{"compound": "ThCoH4", "space_group": "#11", "method": "r²SCAN", "volume [Å³ per atom]": 9}
{"compound": "SrCuSi", "space_group": "P63/mmc", "method": "r²SCAN", "volume [Å³ per atom]": 23}
{"compound": "HgAs2O6", "space_group": "P-31m", "experimental value": "volume = 11.28 Å³/atom (293 K, diffraction)", "method": "HSE06+D3", "volume [Å³ per atom]": 11}
{"compound": "Ra2AgAu", "space_group": "#38", "method": "r²SCAN", "volume [Å³ per atom]": 38}
{"compound": "PbOs2O4N2", "space_group": "#12", "method": "r²SCAN", "volume [Å³ per atom]": 14}
{"compound": "Na5MgSnSb", "space_group": "#187", "method": "r²SCAN+rVV10", "volume [Å³ per atom]": 28}
{"compound": "LiZnAs", "space_group": "#186", "method": "r²SCAN", "volume [Å³ per atom]": 17}
{"compound": "NaHSe", "space_group": "#31", "method": "r²SCAN", "volume [Å³ per atom]": 19}
{"compound": "BiHB2O5", "space_group": "#1", "method": "r²SCAN", "volume [Å³ per atom]": 10}
{"compound": "AuTe2Cl", "space_group": "Cmcm", "experimental value": "volume = 26.16 Å³/atom (diffraction)", "method": "r²SCAN+rVV10", "volume [Å³ per atom]": 27}
{"compound": "ScMgPd", "space_group": "#189", "method": "r²SCAN", "volume [Å³ per atom]": 19}
{"compound": "La4Si2PSe2", "space_group": "#164", "method": "GGA-PBEsol", "volume [Å³ per atom]": 25}